Computed values

ordered GeS0.25Te0.75 in R3m / HSE / cell volume per atom 26.4 Å3/atom
Sr2Au2CoO2Se2 in I4/mmm / GGA-PBEsol / cell volume per atom 17.2 Å3/atom
Au5NiAs in P4/mmm / GGA-PBEsol / cell volume per atom 17.3 Å3/atom
ordered HgBeSe0.5Te1.5 in P3m1, +2.4% equibiaxial strain in (10-10) / GGA-PBEsol / cell volume per atom 27.4 Å3/atom
Hf4MnFe3 in P4/mmm, at p = 2 GPa / r²SCAN / cell volume per atom 15.2 Å3/atom
Sc4ZrLi5 in P4/mmm / r²SCAN / cell volume per atom 20.8 Å3/atom
In4Al2P3As3 in P3m1 / r²SCAN / cell volume per atom 25.2 Å3/atom
Ga4Al2P3As3 in Pm / r²SCAN / cell volume per atom 21.5 Å3/atom
Hg6S5Se in C222 / Stillinger-Weber (force field) / cell volume per atom 25.6 Å3/atom
Mn4Fe2PbSn in P-4m2 / SevenNet-l3i5 (machine-learned potential) (remark: not the ground state; doubtful: it relaxed to a cell whose proportions differ from the given one's by over 8%) / cell volume per atom 15.0 Å3/atom
TlSe-type TlInTe2 / r²SCAN / cell volume per atom 34.1 Å3/atom [expt.: volume 32.38 Å³/atom (diffraction)]
C3H12GaN in R3m, at p = 6 GPa / HSE06+D3 / cell volume per atom 7.1 Å3/atom [expt.: C3H12GaN (R3m) at ambient pressure: volume 9.78 Å³/atom (150 K, diffraction)]
C6H3F5O3Se in P-1 / HSE06+D3(BJ) / cell volume per atom 11.7 Å3/atom
ordered Ga0.5Al0.5P0.5As0.5 in Pmm2, -2% equibiaxial strain in (001) / MS2 / cell volume per atom 21.3 Å3/atom
HfZr4C4P in I4/mmm / r²SCAN / cell volume per atom 14.1 Å3/atom
wolframite-type ScTaO4, uniaxially strained by +2.4% along [010] / HSE / cell volume per atom 11.8 Å3/atom
InPd6Te in P4/mmm / optB88-vdW / cell volume per atom 17.1 Å3/atom
rock-salt BaS / HSE / cell volume per atom 32.9 Å3/atom [expt.: volume 32.58 Å³/atom (diffraction)]
Mn2NiZnC in P4/mmm / GGA-PBEsol / cell volume per atom 10.8 Å3/atom
Fe4Pd4Pt5 in I4/m / EAM (force field) / cell volume per atom 13.6 Å3/atom
hexagonal close-packed Lu / vdW-DF2 / cell volume per atom 30.1 Å3/atom [expt.: volume 29.50 Å³/atom (diffraction)]
PbZn5S5Se in P3m1 / PET-OMAD-S (machine-learned potential) / cell volume per atom 21.7 Å3/atom
BaNbP2 in R-3m / GGA-PBEsol / cell volume per atom 21.6 Å3/atom
UCd2P2O10 in C2/m / GGA-PBEsol / cell volume per atom 14.3 Å3/atom